DFT results

Mo2SeTe3 (P3m1), -1.5% biaxial strain in the (0001) plane by HSE06@PBE => theoretical minimum vertical band gap 1.460 eV
CsCl-type AuCs, [110] axis strained uniaxially by -1% by B3LYP => theoretical minimum vertical band gap 2.621 eV
SrC<sub>2</sub>-II (C2/c, No. 15), [001] axis strained uniaxially by -3% by PBE0@PBE => theoretical minimum vertical band gap 4.623 eV
MgSnN2 (R3m), on the lattice of MgGeN2 by SCAN => theoretical minimum vertical band gap 0.565 eV; vs expt.: unstrained MgSnN2 (alloy, Fm-3m): band gap 2.3 eV
trigonal ScAl<sub>7</sub>N<sub>8</sub> (scandium aluminum nitride) (P3m1, No. 156) by PBEsol => theoretical minimum vertical band gap 2.984 eV
tetragonal Pb<sub>3</sub>SnTi<sub>2</sub>O<sub>9</sub> (lead tin titanium oxide) (P4/mmm, No. 123) by HSE06 => theoretical minimum vertical band gap 2.983 eV
19H-SiC (P3m1), +4.5% uniaxial strain along [0001], other dimensions held by HSE06@PBE => theoretical minimum vertical band gap 4.084 eV; vs expt.: unstrained SiC (3C, F-43m): smallest direct gap 5.8 eV (X5v-X1c critical point transition, assigned with band calculation, reflectivity)
MgCdZn2Te4 (Cm), +0.75% biaxial strain in the (001) plane by HSE06@PBE => theoretical minimum vertical band gap 1.977 eV
LaYIn2O6 (P3m1) by GW (G0W0 from PBE) => theoretical minimum vertical band gap 2.614 eV
HfGeO4 (P-4m2) by GW (G0W0 from PBE) => theoretical minimum vertical band gap 2.198 eV
hexagonal YScO<sub>3</sub> (yttrium scandium oxide) (P6<sub>3</sub>/mmc, No. 194), (10-10) in-plane biaxial strain of +1.2% by revPBE => theoretical minimum vertical band gap 3.293 eV
2H-WSe<sub>2</sub> by B3PW91 => theoretical minimum vertical band gap 2.609 eV; vs expt.: smallest direct gap 1.71 eV (2H, 77 K, A exciton transition energy, exciton binding not added)
TlCl (Fm-3m) by HSE06 => theoretical minimum vertical band gap 3.157 eV; vs expt.: TlCl (CsCl structure, Pm-3m): smallest direct gap 3.41 eV (4.2 K, X6+ to X6-)
tetragonal Y<sub>8</sub>O<sub>8</sub>STe<sub>3</sub> (P4/mmm, No. 123), 2 GPa by PBE => theoretical minimum vertical band gap 1.674 eV
LaOBiS2 (P4/nmm) by PBE => theoretical minimum vertical band gap 0.867 eV; vs expt.: band gap 1.0 eV (tetragonal layered, CeOBiS2 type, powder, diffuse reflectance)
As<sub>2</sub>S<sub>3</sub>, 2D sheet, keeping the As<sub>2</sub>Se<sub>3</sub> lattice by PBE0@PBE => theoretical minimum vertical band gap 1.965 eV
zinc blende GeC, (110) in-plane biaxial strain of -2.25% by GFN1-xTB (tight binding) => theoretical minimum vertical band gap 3.263 eV
tetragonal CdZnS<sub>2</sub> (cadmium zinc sulfide) (P-4m2, No. 115) by HSE06@PBE => theoretical minimum vertical band gap 2.344 eV
trigonal Pb<sub>3</sub>S<sub>2</sub>Se (P-3m1, No. 164), -3% (0001) biaxial strain, out-of-plane dimension fixed by HSE06 => theoretical minimum vertical band gap 0.452 eV
α-WO<sub>3</sub> (P4/nmm, No. 129) by PBE => theoretical minimum vertical band gap 0.601 eV; vs expt.: WO3 (P21/c): smallest direct gap 3.5 eV (direct optical gap, photoelectrochemical)
AlGaO3 (C2/m), on the lattice of ScGaO3 by PBE => theoretical minimum vertical band gap 1.763 eV; vs expt.: AlGaO3 (alloy, R-3c): band gap 6.45 eV (film, XPS energy-loss onset)
tetragonal Y<sub>2</sub>LuO<sub>4</sub>Cl (P4/mmm, No. 123) by HSE06@PBE => theoretical minimum vertical band gap 3.842 eV
rhombohedral SnSiWO<sub>6</sub> (R3, No. 146), [0001] axis strained uniaxially by +0.5% by PBE => theoretical minimum vertical band gap 1.735 eV
In4GaP5 (R3m) by HSE06 => theoretical minimum vertical band gap 1.345 eV; vs expt.: Ga0.2In0.8P (alloy, F-43m): band gap 1.54 eV (single crystal, 300 K, direct, absorption)